compound, symmetry, case, functional, valence band maximum below the vacuum level [eV], lab value
GaAl3N4, P3m1, "(11-20) surface, 4.7 Å film", PBE+D3, 5.45, -
rhombohedral Sb2Se3, -, "nanosheet, number of layers: 1", HSE06, 5.76, "Sb2Se3 (orthorhombic, Pbnm setting, Pnma): ionisation energy 5.13 eV ((100) face, XPS valence band edge and secondary electron cut-off)"
α-alane (AlH3), -, "(11-20) surface plane, film thickness 9.0 Å", PBE+D3, 6.60, -
(0001) beta-Si3N4 surface, P63/m, film thickness 7.3 Å, PBEsol, 5.79, -
(11-20) GaAl2AsSb2 surface, P3m1, film thickness 8.6 Å, r2SCAN, 5.12, -
(100) K2PtH4 surface, I4/mmm, film thickness 8.5 Å, PBE, 4.71, -
HfO2, -, "(100) surface slab, approx. thickness 10 Å, S instead of the outermost O", PBEsol, 6.62, -
PbHgTe2, R3m, "nanosheet, number of layers: 1", PBE+D3(BJ), 5.21, -